| compound | symmetry | method | mean atomic volume [Å3/atom] | measured |
|---|---|---|---|---|
| AlY2Si2 | Immm | GGA-PBEsol | 19.8 | volume = 20.17 Å³/atom (diffraction) |
| AlAuSc | P-62c | r²SCAN | 18.4 | - |
| Sn8BePb7Te16 | Cm | HSEsol | 32.2 | - |
| Hf7AgSrO16 | P1 | r²SCAN | 12.5 | - |
| In2IrSm | Cmcm | r²SCAN | 22.4 | - |
| Ba3ZrTi2O9 | P63/mmc | r²SCAN | 14.0 | - |
| Ti15HfS32 | R-3m | r2SCANh | 19.9 | - |
| V15Si8O56As | R3 | r²SCAN | 13.4 | - |
| MgZn2Te3 | Cc | r²SCAN | 30.2 | - |
| BeCoSi2P4 | I-4 | r²SCAN | 17.4 | - |
| AlIn32Sc15O72 | P3 | r²SCAN | 12.3 | - |
| Sm2CuIn3 | P3m1 | r²SCAN | 24.6 | - |
| CdZn23Ga24O24N24 | Cm | r²SCAN | 11.8 | - |
| TaHfN2 | Pbcm | r²SCAN | 11.1 | - |
| Ti2MnO4 | Pnnm | r²SCAN | 11.2 | - |
| Ti7HfBa8O24 | I4mm | HSE | 13.1 | - |